{"compound": "cubic LiTaCoAl", "space_group": "F-43m, #216", "system": "neutral Li antisite on the Ta site (Li_Ta), 32-site supercell", "method": "PBEsol+SOC", "remark": "doubtful: the moment doesn't fit the electron count, so bands are partly filled on this k-mesh", "calculated widest gap near the Fermi level [eV]": 0.681, "calculated gap between filled and empty levels [eV]": 0.000}
{"compound": "ilmenite-type ZnSnO3", "system": "Sc substituting for Sn (Sc_Sn), 12.5% Sc doping", "experimental value": "undoped ZnSnO3 (R-3): optical gap = 3.7 eV (at an unstated temperature, by optical absorption)", "method": "r2SCAN+rVV10", "calculated widest gap near the Fermi level [eV]": 2.322, "calculated gap between filled and empty levels [eV]": 0.000}
{"compound": "cubic SiC2N4", "space_group": "Pn-3m, #224", "system": "Re substituting for Si (Re_Si), 1 of 8 replaced", "method": "r²SCAN", "calculated widest gap near the Fermi level [eV]": 1.630, "calculated gap between filled and empty levels [eV]": 0.000}
{"compound": "Ca2MgO3", "space_group": "P-3m1", "system": "S substituting for O (next to 3 Ca and 3 Mg), 1 in 12", "method": "LDA", "calculated widest gap near the Fermi level [eV]": 3.613, "calculated gap between filled and empty levels [eV]": 3.613}
{"compound": "orthorhombic AuI", "space_group": "Fddd, #70", "method": "r²SCAN", "calculated widest gap near the Fermi level [eV]": 2.201, "calculated gap between filled and empty levels [eV]": 2.201}
{"compound": "trigonal Cs3Sb2Cl9", "space_group": "P-3m1, #164", "experimental value": "optical gap = 2.86 eV (295 K, UV-vis absorption)", "method": "r²SCAN", "calculated widest gap near the Fermi level [eV]": 2.526, "calculated gap between filled and empty levels [eV]": 2.526}
{"compound": "tetragonal HfTiFe2Ir2Ga2", "space_group": "P-4m2, #115", "system": "In substituting for Ga (In_Ga) (site 1 of 2), 1 of 8 replaced", "method": "HSE06", "calculated widest gap near the Fermi level [eV]": 1.178, "calculated gap between filled and empty levels [eV]": 1.178}
{"compound": "monoclinic NaBiZr2O6", "space_group": "C2/m, #12", "system": "neutral Zr vacancy (V_Zr), 30-site supercell", "method": "HSE06", "calculated widest gap near the Fermi level [eV]": 2.574, "calculated gap between filled and empty levels [eV]": 2.574}